First-principles data

SrGa2Te2Se2 [Cccm] by r²SCAN+rVV10 → phonon cutoff frequency 269 cm-1, phonon band centre 130 cm-1, Debye temperature θ_D from the average phonon frequency 250 K, width of the largest phonon bandgap 14 cm-1, zero-point vibrational energy 24.3 meV atom⁻¹, specific heat at constant volume at 298 K 0.262 J/(g K)
Sr2ZnAs2 [Ibam] by r²SCAN and r²SCAN+rVV10 → highest longitudinal-optic (LO) polar mode frequency 219 cm-1
KNbS2 [P63/mmc] by r²SCAN → volume per atom 20 Å^3/atom [experimental value: volume = 19.65 Å³/atom (diffraction)]
ZnInAlTe2Se2 [P1] by r²SCAN+rVV10 and r²SCAN (remark: signs depend on the cell's orientation) → piezoelectric stress constant (e31) 0.00 C/m², piezoelectric stress constant (e32) -0.01 C/m², piezoelectric stress constant (e33) 0.00 C/m², piezoelectric stress constant (e34) 0.01 C/m², piezoelectric stress constant (e35) 0.01 C/m², piezoelectric stress constant (e36) -0.13 C/m²
CaPt(BO3)2 [R-3], at 600 K by r²SCAN → lattice thermal conductivity along the a axis within a single 100 nm grain 6.5 W/(m·K), lattice thermal conductivity along the b axis within a single 100 nm grain 6.5 W/(m·K), grain-interior phonon thermal conductivity parallel to c at 100 nm grain size 2.5 W/(m·K)
AuAl [Pnma] by r²SCAN → per-axis rms displacement of Au atoms from equilibrium at 298 K 0.096 Å, per-axis rms displacement of Al atoms from equilibrium at 298 K 0.098 Å
Hf2TiPt4Sb4 [I-42m] by r²SCAN → high-frequency relative permittivity 16.4, ionic contribution to the dielectric constant 2.93, index of refraction (n) 4.05, birefringence 0.103, sub-bandgap reflectance 0.365, electronic polarizability 49.2 Å³ per formula unit
BiMg2IrO8 [Cmmm], calculated at 600 K by r²SCAN → median heat-carrier speed in the most thermally conductive direction 3.1 km/s, median phonon lifetime (heat-carrying modes, κ_max direction) 6.8 ps
TlH2PO3 [Pna21], p-type conduction by r²SCAN+SOC → maximum power factor divided by relaxation time at 300 K 10 ×10¹⁰ W/(m K² s), maximum power factor divided by relaxation time at 600 K 19 ×10¹⁰ W/(m K² s), maximum power factor divided by relaxation time at 900 K 23 ×10¹⁰ W/(m K² s)
MgSiO3 post-perovskite [Cmcm], at 600 K by r²SCAN → size of cubic forces relative to harmonic forces in per cent for classical thermal motion 14, four-phonon scattering as a percentage of all scattering of heat-carrying phonons 17, wave-like tunneling share of κ_L in percent 14
K2Mg(NH2)4 [P21/c], electrons in the conduction band by r²SCAN+SOC → maximum power factor divided by relaxation time at 300 K 2.8 ×10¹⁰ W/(m K² s), maximum power factor divided by relaxation time at 600 K 8.0 ×10¹⁰ W/(m K² s), maximum power factor divided by relaxation time at 900 K 14 ×10¹⁰ W/(m K² s)
Ba3Sr2CaTe6 [C2/m], calculated at 600 K by r²SCAN+rVV10 → frequency ω at which the normalized cumulative κ_L of 100 nm grains reaches 50% 48 cm-1, frequency ω at which the normalized cumulative κ_L of 100 nm grains reaches 90% 86 cm-1